Simulation summary

Mg3Zn3Se2Te4 (P3m1) was studied in MACE-MPA-0 (machine-learned potential), where its volume equals 29.8 Å³/atom.

CdHgMg₂Te₄ (I4̄) was studied in PBEsol, where its volume equals 33.9 Å³/atom.

Al₃O₂SY₉ (P3̄m1) was studied in HSE06, where its volume equals 22.7 Å³/atom.

Experiment gives unstrained C8H14O4 (P1) a volume of 8.53 Å³/atom (296 K, diffraction). C8H14O4 (P1) (+0.5% biaxial strain in the (010) plane) was studied in MACE-MPA-0+D3(BJ) (machine-learned potential) (remark: doubtful: it relaxed to a cell whose proportions differ from the given one's by over 8%), where its volume equals 9.1 Å³/atom.

Within SevenNet-l3i5 (machine-learned potential), GaSiSnY (P4/mmm) is found to have a volume of 21.6 Å³/atom.

CaGeInPd (R3m) was studied in PET-MAD-S 1.6 (machine-learned potential), where its volume equals 22.9 Å³/atom.

NaLuRhSb (P-42m) was studied in r2SCAN, where its volume equals 20.7 Å³/atom.

Cd₂InO₆Ta (R3) was studied in HSE06, where its volume equals 12.5 Å³/atom.

HfO₈TaTi₂ (C2/m) (+4.5% biaxial strain in the (001) plane) was studied in r2SCAN, where its volume equals 11.8 Å³/atom.

CdPd₆ (R3̄) was studied in GFN1-xTB (tight binding), where its volume equals 16.3 Å³/atom.

When C5H6IN3O2 (P212121) at ambient pressure is measured, the volume is 12.28 Å³/atom (173 K, diffraction). Within r²SCAN+D3(BJ), C₅H₆IN₃O₂ (P2₁2₁2₁) (at 1 GPa) is found to have a volume of 11.3 Å³/atom.

SSeSn (I2₁2₁2₁) was studied in PBEsol, where its volume equals 29.0 Å³/atom.

ReCl₆ (rhenium(VI) chloride) (P3̄1m) was studied in rev-vdW-DF2, where its volume equals 23.6 Å³/atom.

AgPdSc₂ (Fm3̄m) was studied in r2SCAN, where its volume equals 18.9 Å³/atom.

Co₈Nb₂TaW (P3m1) was studied in HISS, where its volume equals 12.1 Å³/atom.

When CO2 (Pa-3) is measured, the volume is 14.82 Å³/atom (150 K, diffraction). CO₂ (carbon dioxide) (P4₂/mnm) (started as P41212) was studied in rVV10 (remark: doubtful: two programs disagree under rVV10), where its volume equals 14.0 Å³/atom.